{"formula": "CaF2-type NiSi2", "case": "+1% biaxial strain in the (001) plane", "xc": "GGA-PBEsol", "remark": "without LO-TO splitting", "top zone-centre optical mode [cm-1]": 344}
{"formula": "ZnMnSn", "sg": "P4/nmm", "xc": "r²SCAN", "remark": "not the ground state", "crystallographic density Dx [g/cm³]": 7.252, "average distance from each atom to its closest neighbor [Å]": 2.701, "lattice constant a [Å]": 4.155, "lattice parameter c [Å]": 6.341, "average nearest-neighbor distance at the 9-coordinate Zn site [Å]": 2.808}
{"formula": "AlSiTe", "sg": "R-3m", "xc": "r²SCAN+rVV10", "remark": "doubtful: two programs disagree under rev-vdW-DF2", "electron band mass [mₑ]": 0.67}
{"formula": "In3Na3SeS5", "sg": "P31m", "case": "at 0.5 GPa", "xc": "GGA-PBEsol", "cell volume per atom [Å3/atom]": 21.2}
{"formula": "Pb2GeO4", "sg": "P1", "case": "on the lattice of SnPb2O4", "xc": "r²SCAN+rVV10", "remark": "without LO-TO splitting", "top zone-centre optical mode [cm-1]": 677}
{"formula": "Cd3SnS2Te2", "sg": "P3m1", "case": "at 6 GPa", "xc": "HSE", "calculated smallest direct gap [eV]": 1.045}
{"formula": "NbTi2Se6", "sg": "R-3", "xc": "rVV10", "bulk modulus B0 [GPa]": 41}
{"formula": "ZnCa4", "sg": "I4/mmm", "xc": "BLYP", "calculated electronic band gap [eV]": 0.00}
{"formula": "MgCaBa", "sg": "P4/nmm", "xc": "PET-OMAD-S (machine-learned potential)", "remark": "without LO-TO splitting", "top zone-centre optical mode [cm-1]": 184}
{"formula": "Cd3S2Se", "sg": "Immm", "xc": "HSE", "calculated smallest direct gap [eV]": 0.701}
{"formula": "Al2LaYSi2", "sg": "P-3m1", "xc": "PET-OMAD-S (machine-learned potential)", "bulk modulus B0 [GPa]": 79}
{"formula": "Co10SiGe", "sg": "C2/m", "xc": "GGA-PBEsol", "remark": "doubtful: it relaxed to a cell whose proportions differ from the given one's by over 8%", "mixing energy relative to Co5Ge and Co5Si in the Cmmm structure [meV/atom]": 2.509, "Voigt-Reuss-Hill Poisson ratio ν_VRH": 0.312, "longitudinal sound speed in the polycrystalline material [km s⁻¹]": 6.235, "aggregate shear-wave velocity VS [km s⁻¹]": 3.259, "Debye temperature ΘD from the average sound velocity [K]": 495.4}
{"formula": "Rb2PBr5", "sg": "I4mm", "xc": "BLYP+D3(BJ)", "formation energy [eV atom⁻¹]": -1.55}
{"formula": "Ti2ZrHfSi4", "sg": "Pm", "xc": "r²SCAN", "lattice constant a [Å]": 5.148, "lattice constant b [Å]": 3.707, "lattice parameter c [Å]": 6.719, "crystallographic density Dx [g/cm³]": 6.187, "average distance from each atom to its closest neighbor [Å]": 2.528, "lattice parameter β (conventional cell) [°]": 90.14}
{"formula": "Al2CdBa2O6", "sg": "C2/m", "xc": "HSE", "remark": "without LO-TO splitting", "top zone-centre optical mode [cm-1]": 929}
{"formula": "rocksalt MgSe", "xc": "LDA", "calculated smallest direct gap [eV]": 2.593, "experiment": "MgSe (zincblende, F-43m): band gap 4.0 eV"}
{"formula": "CoCuSn4", "sg": "P4/mmm", "xc": "LDA", "cell volume per atom [Å3/atom]": 19.6}
{"formula": "Hg2Cd2SeS2Te", "sg": "Pm", "xc": "Stillinger-Weber (force field)", "remark": "without LO-TO splitting", "top zone-centre optical mode [cm-1]": 355}
{"formula": "Zn2Mg2S3Te", "sg": "Amm2", "xc": "r²SCAN", "lowest zone-center optical phonon frequency (negative if imaginary) [cm-1]": 53.39}
{"formula": "NiMn3Lu2Si4", "sg": "C222", "xc": "GGA-PBEsol", "remark": "without LO-TO splitting", "top zone-centre optical mode [cm-1]": 461}
{"formula": "Na2MgCl4", "sg": "Cmmm", "xc": "GW (G0W0 from HSE06)", "calculated smallest direct gap [eV]": 8.669}
{"formula": "Pd3Cs2Se4", "sg": "Fmmm", "xc": "HSE", "calculated smallest direct gap [eV]": 2.229}
{"formula": "LiIBr2", "sg": "P63/mmc", "xc": "r²SCAN", "cell volume per atom [Å3/atom]": 31.5}
{"formula": "Ba3Ca", "sg": "P-6m2", "xc": "HSE", "lowest zone-center optical phonon frequency (negative if imaginary) [cm-1]": 17.82}
{"formula": "La3P2S", "sg": "P-3m1", "xc": "PBEsol+D3(BJ)", "formation energy [eV atom⁻¹]": -1.87}
{"formula": "Cd5S4Se", "sg": "R3m", "case": "at 6 GPa", "xc": "r²SCAN", "calculated electronic band gap [eV]": 1.36}
{"formula": "PbGe2F6", "sg": "C2/m", "xc": "optB86b-vdW", "remark": "doubtful: it includes the strain energy of another functional's geometry", "formation energy [eV atom⁻¹]": -2.28}
{"formula": "NiPtCoMn", "sg": "Pmmm", "case": "+0.75% biaxial strain in the (001) plane", "xc": "GGA-PBEsol", "remark": "without LO-TO splitting", "top zone-centre optical mode [cm-1]": 262}
{"formula": "LiSrCuClF5", "sg": "P1", "xc": "PBEsol+DMFT", "max. long-lived d moment (PM state) [μB]": 1.795, "largest unscreened (instantaneous) d-shell local moment [μB]": 1.843}
{"formula": "zincblende ZnSe", "sg": "F-43m", "xc": "r²SCAN", "cell volume per atom [Å3/atom]": 22.7, "experiment": "volume 22.76 Å³/atom (diffraction)"}
{"formula": "HfTe2", "sg": "P63mc", "xc": "r²SCAN+rVV10", "average DOS within approximately ±0.2 eV of the Fermi level [states/eV per atom]": 0.195}
{"formula": "Mn3V6Ti2Hf", "sg": "Immm", "case": "-3.6% biaxial strain in the (001) plane", "xc": "r²SCAN", "cell volume per atom [Å3/atom]": 13.0}